DFT results

In the lab, unstrained MgCuSb (F-43m) shows a volume of 19.55 Å³/atom (diffraction). At the DFT-LDA level, half-Heusler MgCuSb (+3% biaxial strain in the (001) plane) shows a volume of 19.9 Å³ per atom.